ScNi4Ag (space group F-43m, No. 216), on the lattice of NdNi4Ag; HSE06 hybrid DFT; theoretical Eg: 0.00 eV
BaPdAgSnGe (space group Imm2, No. 44); HSEsol; theoretical Eg: 0.00 eV
RbNaCdS2 (space group I-4m2); GW (G₀W₀@HSE06); theoretical Eg: 3.26 eV
K3AgO2 (space group Ibam, No. 72); revM11; theoretical Eg: 7.89 eV
InGa4BSb6 (space group P3m1, No. 156); r²SCAN0; theoretical Eg: 0.60 eV
LiNbO3-type MgTiO3 (space group R3c, No. 161), -1% biaxial strain in the (10-10) plane; HSE06 hybrid DFT; theoretical Eg: 5.14 eV; vs measured: unstrained MgTiO3 (R-3): band gap = 3.7 eV (298 K)
BaSrNBr (space group R3m); vdW-DF; theoretical Eg: 1.89 eV
Ga3PAs2 (space group P3m1, No. 156), +1.5% uniaxial strain along [0001], other dimensions held; DFT (PBEsol); theoretical Eg: 0.61 eV
CaLa2Cd3 (space group P4/mmm, No. 123); DFT-LDA; theoretical Eg: 0.00 eV
Cd2SiS4 (space group I-42m, No. 121); r²SCAN+D4; theoretical Eg: 2.60 eV
Sr4SiGeO8 (space group F222, No. 22), +1.5% shear strain between [100] and [001]; HSE06 hybrid DFT; theoretical Eg: 5.35 eV
In3Se2S2 (space group C2/m, No. 12), -4.5% biaxial strain in the (001) plane; DFT (PBEsol); theoretical Eg: 0.00 eV
LiCu3 (space group Pm-3m), +2.4% shear strain between [110] and [001]; HSE06 hybrid DFT; theoretical Eg: 0.00 eV
Cs2ZrCl6 (space group P-3m1), +0.5% uniaxial strain along [1-100]; r2SCAN meta-GGA; theoretical Eg: 4.06 eV; vs measured: Cs2ZrCl6 (Fm-3m): optical gap = 4.77 eV (nanostructure, UV-visible absorption onset)
Zr2RuRh (space group Fm-3m, No. 225); HSEsol; theoretical Eg: 0.00 eV
HfNbSi2C4 (space group P3m1, No. 156), -0.75% biaxial strain in the (0001) plane; MS2; theoretical Eg: 0.00 eV
Si7C (space group P-4m2, No. 115), -1.6% biaxial strain in the (110) plane; LAK (remark: doubtful: the gap is so narrow that the bands may be crossed or inverted); theoretical Eg: 0.12 eV
BS (space group P-3m1); mTASK; theoretical Eg: 3.06 eV; vs measured: BS (rhombohedral (r-BS), R-3m): optical gap = 3.1 eV (powder, absorption onset at 400 nm, p-type, UV-vis absorption)
Si3C (space group P3m1), at 15 GPa; HSE06 hybrid DFT; theoretical Eg: 0.00 eV
Hg5S4Te (space group I-4m2); SCAN+rVV10; theoretical Eg: 0.00 eV
NaAg2InCl6 (space group R3, No. 146); GW (G₀W₀@r²SCAN); theoretical Eg: 4.06 eV
rock-salt CrC; DFT-LDA; theoretical Eg: 0.00 eV
Ca4H6BrCl (space group C2/m, No. 12), +0.75% biaxial strain in the (010) plane; HSE06 hybrid DFT; theoretical Eg: 2.57 eV
ZnInAlS4 (space group I-4, No. 82); HISS; theoretical Eg: 3.91 eV